Simulation summary

ordered In<sub>0.25</sub>Al<sub>0.75</sub>As<sub>0.25</sub>Sb<sub>0.75</sub> (R3m, rhombohedral) / DFT-r2SCAN / formation energy per atom -0.3 eV atom⁻¹
B2 iron monoaluminide / RPA@PBEsol (remark: doubtful: it includes the strain energy of another functional's geometry) / formation energy per atom -0.3 eV atom⁻¹ [experiment: formation enthalpy -50 kJ/mol (thermochemical measurement)]
Sr<sub>2</sub>ZnWO<sub>6</sub> (strontium zinc tungstate) (I4/m, tetragonal) / GAM / formation energy per atom -2.1 eV atom⁻¹
MgScRhPt (F-43m) / WC / formation energy per atom -0.9 eV atom⁻¹
ZrGeO<sub>4</sub> (zirconium germanate) (I-4m2, tetragonal) / RPA@r2SCAN / formation energy per atom -2.6 eV atom⁻¹
ordered Ge<sub>0.5</sub>Si<sub>2.5</sub>C (Pm, monoclinic) / WC (remark: doubtful: it includes the strain energy of another functional's geometry) / formation energy per atom 0.3 eV atom⁻¹
AgGa<sub>2</sub>PSe<sub>2</sub> (I-4m2, tetragonal) / PET-OMat-S (machine-learned potential) / formation energy per atom -0.4 eV atom⁻¹
ZnIn<sub>2</sub>PbAs<sub>4</sub> (I-42m, tetragonal) / DFT (LDA) / formation energy per atom -0.1 eV atom⁻¹
Sn2SO5 (P-421c) / DFT (LDA) (remark: doubtful: it includes the strain energy of another functional's geometry) / formation energy per atom -1.7 eV atom⁻¹
ordered Ga<sub>0.5</sub>Al<sub>0.5</sub>Bi (Pmm2, orthorhombic) / DFT-r2SCAN / formation energy per atom 0.0 eV atom⁻¹
RhCo2Pt2 (C2/m) / MACE-MPA-0 (machine-learned potential) / formation energy per atom 0.0 eV atom⁻¹
Ti<sub>2</sub>CoAl<sub>5</sub> (C2/m, monoclinic) / DFT (LDA) / formation energy per atom -0.3 eV atom⁻¹
Cu<sub>5</sub>Cd<sub>2</sub>Al (I4/mmm, tetragonal) / DFT-r2SCAN / formation energy per atom -0.1 eV atom⁻¹
HfSTe (F-43m, cubic) / DFT-PBEsol / formation energy per atom -1.2 eV atom⁻¹
Al<sub>3</sub>B<sub>5</sub>N<sub>5</sub>As<sub>3</sub> (P3m1, trigonal) / PET-MAD-S 1.6 (machine-learned potential) (remark: doubtful: it includes the strain energy of another functional's geometry) / formation energy per atom -0.1 eV atom⁻¹
SnGeSi<sub>4</sub> (P-3m1, trigonal) / DFT-r2SCAN / formation energy per atom 0.1 eV atom⁻¹
ordered MgZn<sub>0.75</sub>Cd<sub>0.25</sub>LaIn (P-43m, cubic) / DFT-PBEsol / formation energy per atom -0.3 eV atom⁻¹
MgRh<sub>2</sub>CoC (P4/mmm, tetragonal) / DFT-r2SCAN / formation energy per atom -0.2 eV atom⁻¹
Pb<sub>3</sub>S<sub>2</sub>Se (P6<sub>3</sub>/mmc, hexagonal) / PET-OMat-S (machine-learned potential) / formation energy per atom -0.5 eV atom⁻¹
ordered In<sub>0.375</sub>Ga<sub>0.625</sub>As (R3m, rhombohedral), R3m-ordered, unlike-pair fraction 12% / DFT-r2SCAN / formation energy per atom -0.4 eV atom⁻¹
CsLi3S2 (P-4m2) / SevenNet-0 (machine-learned potential) / formation energy per atom -0.9 eV atom⁻¹
WC (tungsten carbide) (P6<sub>3</sub>/mmc, hexagonal) / MACE-MPA-0 (machine-learned potential) / formation energy per atom 0.0 eV atom⁻¹ [experiment: WC (hexagonal, P-6m2): formation enthalpy -9.1 kcal/mol]
Mg2Zn3S2Se3 (Imm2) / DFT-PBEsol / formation energy per atom -0.9 eV atom⁻¹
Pb<sub>3</sub>CdSnTe<sub>5</sub> (R3m, rhombohedral), R3m-ordered, unlike-pair fraction 21% / DFT-PBEsol / formation energy per atom -0.3 eV atom⁻¹
Ge5Se4Te (I4/mmm) / DFT-PBEsol / formation energy per atom -0.2 eV atom⁻¹
CuAgAl<sub>2</sub>S<sub>3</sub>Te (Cm, monoclinic) / DFT-HSE06 / formation energy per atom -0.8 eV atom⁻¹
Sr<sub>3</sub>Ge<sub>2</sub>O<sub>7</sub> (I4/mmm, tetragonal) / DFT-HSE06 / formation energy per atom -2.4 eV atom⁻¹
NiCo<sub>3</sub>Ge<sub>3</sub>Si (R3, rhombohedral) / PET-OMat-S (machine-learned potential) / formation energy per atom -0.3 eV atom⁻¹
wurtzite mercury sulfide (P6<sub>3</sub>mc, hexagonal) / vdW-DF3-opt1 / formation energy per atom -0.2 eV atom⁻¹ [experiment: HgS (phase not stated): formation enthalpy -58.16 kJ/mol (298 K)]
Cs2ReF2I4 (I4/mmm) / DFT-r2SCAN / formation energy per atom -1.6 eV atom⁻¹
Hg<sub>5</sub>BeSe<sub>5</sub>Te (Pmm2, orthorhombic) / PET-OMAD-S (machine-learned potential) / formation energy per atom -0.2 eV atom⁻¹
Li<sub>5</sub>AgO<sub>4</sub> (C2/m, monoclinic) / DFT-r2SCAN / formation energy per atom -1.7 eV atom⁻¹